DFT results

## BDyPRu2 (Cmcm)
MACE-MPA-0 (machine-learned potential) results
mean atomic volume: 15.1 Å^3/atom

## YFeGa (P4/nmm)
r2SCAN meta-GGA results
mean atomic volume: 18.8 Å^3/atom

## C28H18N2O2 (P21/c), under 4.5 GPa
r2SCAN+D3(BJ) results
mean atomic volume: 7.7 Å^3/atom
measured: C28H18N2O2 (P21/c) at ambient pressure: volume 9.75 Å³/atom (296 K, diffraction)

## BiC4Gd4Sb (P4/mmm)
HSE06 hybrid DFT results
mean atomic volume: 20.7 Å^3/atom

## C4H12F4O2Se2Sn2 (P-1), +2.4% uniaxial strain along [100]
rVV10 results
mean atomic volume: 12.0 Å^3/atom

## BiNa2Rb (Fm-3m)
WC results
mean atomic volume: 32.1 Å^3/atom

## PbZnSe2 (C2/m)
DFT (PBEsol) results
mean atomic volume: 23.3 Å^3/atom

## Pd2Pt4Ge3 (Amm2), +1% uniaxial strain along [010]
DFT (PBEsol) results
mean atomic volume: 15.1 Å^3/atom

## tin(IV) sulfide (R-3m)
r2SCAN+D3(BJ) results
mean atomic volume: 23.0 Å^3/atom

## PdAl2 (Fm-3m), at 4 GPa
HSE06 hybrid DFT results
mean atomic volume: 16.6 Å^3/atom

## CuSnSi2O6 (R-3)
rev-vdW-DF2 results
mean atomic volume: 10.7 Å^3/atom

## zinc metatitanate (R-3)
r2SCAN meta-GGA results
mean atomic volume: 10.5 Å^3/atom